Simulation summary

Within r2SCAN meta-GGA, cubic Sc₉Hf₈Co₁₅ (Fm3̄m) is found to have a net spin moment of 0.28 μB/atom.

Within r2SCAN meta-GGA, monoclinic Hg₃O(AsO₄) (P2₁/c) is found to have a net spin moment of 0.00 μB/atom.

Within r2SCAN meta-GGA, trigonal Nd₈Al₃N₆ (P3̄m1) is found to have a theoretical density of 6.73 g/cc, an energy relative to the most stable decomposition products of 33 meV atom⁻¹ and a DOS at E_F of 0.24 per eV per atom.

Within HSE06 hybrid DFT, trigonal ordered Cd₀.₂Zn₀.₈Te (P3m1) is found to have a calculated lowest direct bandgap of 1.86 eV and a calculated band gap including spin-orbit coupling of 1.55 eV.

When Ag2GeS3 (Cmc21) is measured, the smallest direct gap is 2.13 eV (powder, UV-vis diffuse reflectance) and the band gap is 1.98 eV (optical absorption edge). monoclinic Ag₂GeS₃ (P2₁/c) was studied in HSE06 hybrid DFT, where its calculated lowest direct bandgap equals 2.23 eV and its calculated band gap including spin-orbit coupling equals 2.05 eV.

Within r²SCAN+rVV10, orthorhombic B₅AsP₄ (C222₁) is found to have a bulk modulus of 166 GPa.

TaSe2 (Ama2) was studied in r²SCAN+D4, where its maximum local magnetic moment equals 0.41 Bohr magnetons, its magnetization equals 0.00 T and its magnetic energy difference ΔE = E_other − E_FM (lowest-energy other order) equals -12 meV per magnetic atom.

monoclinic Y₂CoCuSn₂(101) (P2₁/m) was studied in r2SCAN meta-GGA, where its r2SCAN molecular adsorption energy of NH₃ equals -1.14 eV.

orthorhombic Be₂B₂O₅ (Fdd2) was studied in r2SCAN meta-GGA, where its rigidity modulus equals 82 GPa and its Young's modulus E equals 205 GPa.

tetragonal Ti₂Ga₅Ge (P4/mmm) was studied in r2SCAN meta-GGA, where its bulk modulus equals 113 GPa.

Within r2SCAN meta-GGA, tetragonal Mo₃CrSi₈ (P4/mmm) is found to have a formation energy from the elements of -0.40 eV atom⁻¹.

rhombohedral RbNdF₄ (R3̄m) was studied in r²SCAN+U, where its bulk modulus equals 49 GPa.

tetragonal ScGeSe (P4/nmm) was studied in r2SCAN meta-GGA, where its mean atomic volume equals 19.6 Å^3/atom.

orthorhombic NaTaNb₁₂O₃₃ (Amm2) was studied in r2SCAN meta-GGA (remark: with most of the surface rearranged), where its percentage of total facet area from the dominant form in the equilibrium morphology equals 77 %.

tetragonal Nb₂CoOsSn₂ (I4̄2d) was studied in DFT (PBEsol), where its bulk modulus equals 175 GPa.

In the lab, KBiO3 (phase not stated) shows a band gap of 2.04 eV. KBiO3 (P-3c1) was studied in HSE06 hybrid DFT, where its calculated energy band gap equals 2.79 eV.

Within r²SCAN+rVV10, Sn3As2 (R-3m) is found to have a net spin moment of 0.00 μB/atom.

Within r²SCAN+rVV10, zinc aluminate spinel is found to have a net spin moment of 0.00 μB/atom.

A neutral Si vacancy in SiC (P63) (Si-rich) was studied in r2SCAN meta-GGA, where its E_f equals 7.13 eV.

Within r2SCAN meta-GGA, tetragonal Ti₂Ir(110) (I4/mmm) is found to have a vacuum work function of 4.19 eV.

Within r2SCAN meta-GGA, cubic NaCo₄As₁₂ (Im3̄) is found to have a mean atomic volume of 16.6 Å^3/atom.

Within r2SCAN meta-GGA, ReB3O8 (Amm2) is found to have a net spin moment of 0.00 μB/atom.

Within r²SCAN+rVV10, pyrite-type CdS₂(100) (Pa3̄) is found to have a surface energy γ of 0.49 J m⁻².

Within HSE06 hybrid DFT, alpha-tetraphosphorus tetrasulfide (C2/c) is found to have a calculated energy band gap of 2.89 eV.

Within r2SCAN meta-GGA, rhombohedral Zr₄O₃ (R3̄m) is found to have a rigidity modulus of 74 GPa and a Young's modulus E of 191 GPa.

orthorhombic InNHF(010) (Pmn2₁) (atoms: as cut) was studied in HSE06, as a correction to r²SCAN+rVV10, where its IP (HSE06) equals 8.92 eV and its electron affinity χ calculated with HSE06 equals 6.50 eV.

Within PBEsol, at the ground state's structure, paralstonite Ba₀.₅Ca₀.₅CO₃ is found to have an estimated energy separation from the Ce³⁺ 5d state to the conduction band minimum of 1.00 eV.

Within r²SCAN+rVV10, orthorhombic Cs₂WO₃ (Immm) (remark: the magnetic order is undecided) is found to have a maximum local magnetic moment of 0.22 Bohr magnetons, a magnetization of 0.05 T and a spin polarization ratio at the Fermi energy (absolute value) of 12 %.

cubic PTO(210) was studied in r2SCAN meta-GGA, where its surface energy γ equals 0.84 J m⁻².

Experiment gives Mn3WO6 (Ni3TeO6-type, R3) an ordered moment of 4.2 μB (for Mn, 5 K, neutron powder diffraction). Within r2SCAN meta-GGA, rhombohedral Mn₃WO₆ (R3̄) is found to have a maximum local magnetic moment of 4.04 Bohr magnetons, a magnetization of 0.00 T and a magnetic energy difference ΔE = E_other − E_FM (lowest-energy other order) of -33 meV per magnetic atom.

Within HSE06 hybrid DFT, tetragonal KInGe₄Se₁₀ (I4̄) is found to have a calculated lowest direct bandgap of 2.89 eV and a calculated band gap including spin-orbit coupling of 2.62 eV.

Within r2SCAN meta-GGA, cubic LaCu₃Ti₄O₁₂ (Im3̄) is found to have a formation energy from the elements of -2.67 eV atom⁻¹.